Calculated properties

1. zinc-blende GaN [F-43m]: PBE0@PBE calculated minimum direct energy gap 3.365 eV; vs observed: band gap = 3.3 eV (zincblende, 0 K, direct)
2. In2AlSb3 [P3m1], (11-20) surface, 6.8 Å film: PBE0@PBE calculated minimum direct energy gap 1.640 eV
3. altaite (lead monotelluride): vdW-DF-cx calculated minimum direct energy gap 0.681 eV; vs observed: smallest direct gap = 0.32 eV (rocksalt, 300 K, direct)
4. InGa2As2Sb [P3m1], (11-20) surface, 4.3 Å film: HSE06+D3(BJ) calculated minimum direct energy gap 2.206 eV
5. SnBiSbTe$_4$ [R3m]: LDA (VWN) calculated minimum direct energy gap 0.192 eV
6. indium(II) selenide [Pnnm]: LAK calculated minimum direct energy gap 1.861 eV; vs observed: InSe (layered): smallest direct gap = 1.42 eV (optical)
7. GeSb$_2$SeTe$_3$ [R3m], two-dimensional structure, 2-layer slab: r2SCAN+rVV10 (remark: doubtful: the gap is so narrow that the bands may be crossed or inverted) calculated minimum direct energy gap 0.111 eV
8. Ga$_3$P$_2$As [Imm2]: HSE06@PBE calculated minimum direct energy gap 2.211 eV
9. zinc-blende BP [F-43m]: LDA (VWN) calculated minimum direct energy gap 3.434 eV; vs observed: BP (F-43m): smallest direct gap = 4.25 eV (film, photo- and electroreflectance)
10. ScAgP2S6 [P-31c], sheet, 2 layers: r²SCAN calculated minimum direct energy gap 2.248 eV
11. InGaAlAs3 [P63mc], (10-10) surface, 3.5 Å film: PBEsol calculated minimum direct energy gap 1.503 eV
12. wurtzite carborundum (11-20), slab thickness 4.6 Å, H-passivated: HSE06@PBE calculated minimum direct energy gap 4.731 eV; vs observed: bulk SiC (3C, F-43m): smallest direct gap = 6.0 eV (298 K)
13. Sn$_3$MgO$_4$ [Amm2]: vdW-DF calculated minimum direct energy gap 2.114 eV
14. ZrSiC2 [R3m], (11-20) surface, 4.9 Å film: r²SCAN (remark: doubtful: the gap is so narrow that the bands may be crossed or inverted) calculated minimum direct energy gap 0.105 eV
15. rutile titanium(IV) oxide: rVV10 calculated minimum direct energy gap 1.895 eV; vs observed: smallest direct gap = 3.2 eV (rutile)
16. ZnGeCl$_6$ [C2], two-dimensional structure, 2-layer slab: rev-vdW-DF2 calculated minimum direct energy gap 2.315 eV
17. wurtzite zinc monoselenide (11-20), 6.0 Å thick film: HSE06@PBE calculated minimum direct energy gap 3.326 eV; vs observed: bulk ZnSe (wurtzite, P63mc): band gap = 2.8 eV (0 K, direct)
18. LaYO3 [C2/m], (010) surface, 5.7 Å film: HSE06@PBE calculated minimum direct energy gap 3.875 eV
19. CaHfO$_2$F$_2$ (11-20) [R3m], 3.7 Å thick film: HSE06@PBE calculated minimum direct energy gap 5.806 eV
20. ordered Mg$_{0.5}$Zn$_{0.5}$Se [R3m]: RPBE calculated minimum direct energy gap 1.635 eV
21. anatase-type ZrO2 [I41/amd], (100) surface, 4.0 Å film: HSE06@PBE calculated minimum direct energy gap 6.004 eV; vs observed: bulk ZrO2 (monoclinic, P21/c): smallest direct gap = 5.3 eV (electron energy loss spectroscopy)
22. ordered PbS$_{0.5}$Se$_{0.5}$ (11-20) [R-3m], 8.5 Å thick film: rev-vdW-DF2 calculated minimum direct energy gap 1.188 eV; vs observed: bulk PbS0.5Se0.5 (alloy, Fm-3m): band gap = 0.33 eV (300 K)
23. ordered AlP$_{0.6}$As$_{0.4}$ (100) [Imm2], 3.9 Å thick film: PBE+D3(BJ) calculated minimum direct energy gap 2.207 eV
24. Mg$_3$SSe$_2$ (11-20) [P3m1], 4.1 Å thick film: PBE0@PBE calculated minimum direct energy gap 4.526 eV